* C5Mo2Si2Ta (#156): MVS density of states within about 0.2 eV of the Fermi energy 0.526 states/eV per atom
* CSi8Sn (#160): r2SCAN+SOC density of states within about 0.2 eV of the Fermi energy 0.105 states/eV per atom
* MgCdTe2 (Amm2), +1% uniaxial strain along [010]: SOGGA theoretical band gap 1.4 eV
* As2Ba4O (#107): MACE-MPA-0 (machine-learned potential) volume per atom 34 Å³/atom
* K2NiF4-type Ca2GeO4 (I4/mmm), +1.5% biaxial strain in the (100) plane, other dimensions held: DFT-r2SCAN hole effective mass (harmonic mean over directions) 1.319 m0, median optical transition energy 9.560 eV, strain energy 5.469 meV/atom, half-trace of the in-plane stress tensor (compression negative) 5.385 GPa
* orthorhombic BaCu2Se2: GW (G₀W₀@r2SCAN) theoretical band gap 1.1 eV [experimental value: band gap 1.63 eV (diffuse reflectance)]
* CH7N7O4 (#7): rVV10 (remark: doubtful) me* 5.91 m0
* CuAlSe2 (copper aluminum diselenide) (#84): PBE0-1/3 theoretical band gap 4.9 eV [experimental value: CuAlSe2 (chalcopyrite, I-42d): band gap 2.67 eV]
* TaNbW2 (Pmmm), +3% biaxial strain in the (001) plane: vdW-DF-cx volume per atom 17 Å³/atom
* AuGaS2 (I-42d): TASK me* 0.14 m0
* Pb3CdTe4 (lead cadmium telluride) (#166): HSE12 theoretical Eg (direct) 1.381 eV
* Al4As3Sb (#24): r2SCAN+rVV10 (remark: doubtful: it includes the strain energy of another functional's geometry) configurational energy (P-4m2 ordering taken as zero) -3.557 meV/atom
* Al7P2N3Sb2 (Cm): DFT-PBEsol enthalpy of formation -0.5 eV/atom
* Ti-Ni compound TiNi3 (#59), external pressure of 5 GPa: MS-PBEl theoretical band gap 0.0 eV
* Pd-Ni compound Pd2Ni (#139), spin-restricted: DFT-PBEsol cell length a 2.718 Å, c-axis lattice parameter 10.73 Å, mass density 11.38 g/cc, nearest-neighbor distance averaged over all atoms 2.560 Å
* GeO6Sn2Zn3 (#99), external pressure of 2 GPa: r2SCAN+rVV10 cell length a 3.792 Å, c-axis lattice parameter 11.58 Å, mass density 6.005 g/cc, nearest-neighbor distance averaged over all atoms 2.033 Å, shortest center-to-vertex distance in the Ge coordination polyhedron 2.101 Å, longest Ge bond length in the first coordination shell 2.101 Å
* NaScS2 (sodium scandium sulfide) (#166): DFT-HSE06 theoretical band gap 2.7 eV
* C12H12N2Se2 (#2), external pressure of 3 GPa: DFT (LDA) me* 1.28 m0
* InPS (C2/m): HSE06+D3(BJ) volume per atom 23 Å³/atom
* OSbSe (#139): MACE-MPA-0 (machine-learned potential) volume per atom 20 Å³/atom
* SiO2 (silica) (#19): DFT-r2SCAN me* 0.54 m0 [experimental value: SiO2 (amorphous): electron mass 0.5 m_e (film, tunnelling effective mass, thermally grown thin oxide, Fowler-Nordheim tunnelling)]
* WZnO2 (R-3m): RPA@r2SCAN enthalpy of formation -1.2 eV/atom
* Be5Cd3S4Se4 (#156): sX-LDA theoretical band gap 1.4 eV
* InB3N2P2 (Pm): r2SCAN-L density of states within about 0.2 eV of the Fermi energy 0.139 states/eV per atom
* RaO10 (radium oxide) (#123): rev-vdW-DF2 volume per atom 18 Å³/atom
* Co3Zn2Sn (P-3m1): DFT-r2SCAN mass density 9.405 g/cc, nearest-neighbor distance averaged over all atoms 2.473 Å, cell length a 4.132 Å, c-axis lattice parameter 5.091 Å, average nearest-neighbor distance at the 8-coordinate Sn site 2.538 Å
* LaNi2B2C (lanthanum nickel borocarbide) (#139): DFT-PBEsol theoretical band gap 0.0 eV
* LaZrNbO6 (lanthanum zirconium niobium oxide) (#163): DFT-HSE06 elastic stiffness constant C33 154.3 GPa, elastic stiffness constant C44 55.51 GPa, Poisson's ratio (Voigt–Reuss–Hill average) 0.320, longitudinal sound velocity vl (polycrystalline) 6.401 km/s, polycrystalline shear wave velocity 3.295 km/s, Debye temperature from elastic constants 452.3 K
* Mg2SSe (#115), under uniaxial strain of -3% in the [100] direction: mBEEF (remark: doubtful) hole effective mass (harmonic mean over directions) 0.704 m0
* Ti2ZrMoS8 (titanium zirconium molybdenum sulfide) (#10): r2SCAN+rVV10 magnetization M 0.1 μB per atom
* Y3Pd2Al7 (R-3m): mBEEF (remark: doubtful: it includes the strain energy of another functional's geometry) enthalpy of formation -0.8 eV/atom
* Nb-Cu compound NbCu7 (#225): MACE-MPA-0 (machine-learned potential) B0 136 GPa